ordered In₀.₅Al₀.₅P₀.₅Sb₀.₅ (space group Pmm2), ε_biax = -1% in the (001) plane / HSE06 / computed E_gap 0.73 eV
ordered In₀.₅Al₀.₅As₀.₂₅Sb₀.₇₅ (space group Pmm2) / HSE06 / computed E_gap 0.99 eV
Ta₃V (space group P2/m) / r2SCAN+SOC / computed E_gap 0.00 eV
WMo₂ (space group P3̄m1), ε_biax = +3.6% in the (0001) plane / r²SCAN / computed E_gap 0.00 eV
HfSnS4 (space group C2/m) / LDA / computed E_gap 0.00 eV
PbVCSn (space group P3m1) / PBEsol / computed E_gap 0.00 eV
ordered SrHf₀.₅Zr₀.₅O₃ (space group Pmm2) / LDA / computed E_gap 3.44 eV
zinc sulfide (space group P3m1), uniaxial strain ε = +2.4% along [11̄00] / HSE06@PBE / computed E_gap 3.21 eV [experiment: unstrained ZnS (β, F-43m): band gap = 3.6 eV (0 K)]
rock-salt silver chloride, strained +2.25% in shear between [110] and [001] / GFN1-xTB (tight binding) / computed E_gap 1.85 eV [experiment: unstrained AgCl (Fm-3m): band gap = 3.0 eV]
rock-salt SnTe (space group Fm-3m) / HSE06 / computed E_gap 0.27 eV [experiment: band gap = 0.18 eV (NaCl type, at L)]
SrAgAs (space group P6₃/mmc) / WC / computed E_gap 0.00 eV
SSeI₄ (space group Cmmm), at a pressure of 0.5 GPa / rev-vdW-DF2 / computed E_gap 0.60 eV
GeSi₂N₄ (space group Cc), uniaxial strain ε = +0.8% along [100] / PBE / computed E_gap 3.21 eV
zinc metastannate (space group C2/m) / PBE+D3 / computed E_gap 0.90 eV [experiment: ZnSnO3 (phase not stated): band gap = 3.5 eV (1e+20 carriers per cm³)]
Ti₃SiO₈ (space group C2/m), ε_biax = -2% in the (001) plane / PBEsol / computed E_gap 1.52 eV
K₃FeF₆ (space group Fm3̄m) / PBEsol / computed E_gap 1.48 eV